{"compound": "Bi₂Te₃", "space_group": "R3m", "method": "optB88-vdW", "volume [Å³/atom]": 37.2, "lab value": "Bi2Te3 (R-3m): volume = 33.87 Å³/atom (diffraction)"}
{"compound": "NiCa₂P", "space_group": "Amm2", "method": "GGA-PBEsol", "volume [Å³/atom]": 21.0}